Calculated properties

Be3P2 in Ia-3 (compare: elements) was studied in LDA, where its V0 (LDA) equals 12.67 Å3/atom and its LDA formation energy equals -0.249 eV/atom. Within HSE06, Cu2CoI4 in I-42m is found to have a computed electronic band gap of 2.55 eV. Cs2HfO3 in Cmcm was studied in HSE06, where its computed electronic band gap equals 5.43 eV. Within r²SCAN, Ba3Np2Hf2O13 in I4/mmm is found to have a ΔEf of -3.33 eV/atom. RbOH·3H2O in Pm was studied in r²SCAN, where its ρ equals 2.38 g/cm^3, its energy relative to the most stable decomposition products equals 17 meV/atom and its atomization energy per atom equals 3.53 eV/atom. CsCr(SeO4)2 in P-3 was studied in r²SCAN, where its ΔEf equals -1.32 eV/atom. Within r²SCAN, Al3CrV2O12 in C2/m (element: Li) is found to have an average Li intercalation voltage of 3.13 V and a Li insertion capacity of 62 mAh/g. Within HSE06, LuMg2TaO6 in R3 is found to have a ΔEf of -3.08 eV/atom. Within PBE, cesium hexafluorobromate in R-3m is found to have a ΔEf of -1.54 eV/atom. Li2CoSiO4 in P21 was studied in r²SCAN+U, where its ρ equals 3.32 g/cm^3 and its energy relative to the most stable decomposition products equals 15 meV/atom. Ta6Ni7Ga6 in P-4m2 was studied in PBE, where its volume per atom equals 15.3 Å3/atom. Within r²SCAN+rVV10, NaCo2RuO6 in R-3 is found to have a magnetic moment per atom of 0.00 Bohr magnetons per atom. Within PBE, ErNiGe2 in Immm is found to have a ΔEf of -0.69 eV/atom. In the lab, GaTaO4 (P2/c) shows a band gap of 4.61 eV (powder, diffuse reflectance). Within HSEsol, gallium tantalate in Pc is found to have a computed direct band gap of 4.89 eV, a computed Eg^SOC of 4.89 eV, a ρ of 8.74 g/cm^3 and an energy relative to the most stable decomposition products of 22 meV/atom. cesium selenide in Pbca (gap: HSE06) was studied in the Bethe-Salpeter equation (on r²SCAN's bands), where its Eb^BSE (lowest singlet exciton) equals 0.393 eV, its energy separation from S1 to the first bright excitonic state equals 50 meV and its energy of the first non-dark singlet exciton relative to the lowest singlet equals 47 meV. Within r²SCAN, chalcopyrite-type CuPN2 is found to have a ρ of 5.31 g/cm^3 and an energy relative to the most stable decomposition products of 26 meV/atom. Ba2MoO4 in I4/mmm was studied in r²SCAN, where its volume per atom equals 15.7 Å3/atom. As measured, CsNaSe (P4/nmm) has a volume of 33.56 Å³/atom (diffraction). Within PBE, CsNaSe in P4/nmm is found to have a volume per atom of 34.7 Å3/atom. Within r²SCAN, K2MnI6 in P21/c is found to have a ρ of 4.21 g/cm^3, an energy relative to the most stable decomposition products of 51 meV/atom and an atomization energy per atom of 2.38 eV/atom. Within r²SCAN, Cd3(AsO4)2 in R-3m is found to have a ρ of 6.04 g/cm^3 and an atomization energy per atom of 3.81 eV/atom. Ca4BiBr5 in C2/m was studied in r²SCAN, where its electronic contribution to the dielectric constant from r2SCAN equals 4.06. Cs3(N3)Te in Cm was studied in r²SCAN (remark: the crystal is unstable), where its energy liberated on incorporation of O2 equals 5.37 eV per molecule. Within r²SCAN+U, manganese tellurite in Pnma is found to have a volume per atom of 13.1 Å3/atom. KSbSe2 in P-1 was studied in r²SCAN+rVV10, where its magnetic moment per atom equals 0.00 Bohr magnetons per atom. Within r²SCAN, Hf2WC3 in P-3m1 is found to have a ΔEf of -0.70 eV/atom. Li2ZrBr4Cl2 in C2/m was studied in diffusion Monte Carlo on cohesion (with LDA's fixed nodes), where its E_coh (DMC) equals 3.78 eV/atom. K2MnCl5 in P4/mmm was studied in r²SCAN linear response, where its energy width of the spin-wave dispersion from a linear-response (LR) calculation equals 38 meV, its Curie-Weiss temperature from linear response equals -262 K and its spin-wave speed c from linear-response exchange parameters equals 27.9 km s⁻¹. Ti2SbS in P63/mmc was studied in PBE, where its ρ equals 5.80 g/cm^3, its energy relative to the most stable decomposition products equals 24 meV/atom, its atomization energy per atom equals 5.05 eV/atom and its DOS at the Fermi level equals 0.61 per eV per atom. Pb4MnO5 in P21/m was studied in r²SCAN+U, where its maximum on-site magnetic moment equals 4.04 Bohr magnetons, its saturation magnetic polarisation Js equals 0.00 T and its lowest energy among non-FM spin configurations, referenced to FM equals -20.1 meV per magnetic atom. Within r²SCAN+U, Be6Al2O9 in Cm is found to have a computed electronic band gap of 6.25 eV. Within r²SCAN+rVV10, Ba3V2O5I2 in I4/mmm is found to have a maximum on-site magnetic moment of 1.35 Bohr magnetons and a saturation magnetic polarisation Js of 0.00 T. Sc4CuSb4 in P-43m was studied in r²SCAN, where its magnetic moment per atom equals 0.00 Bohr magnetons per atom.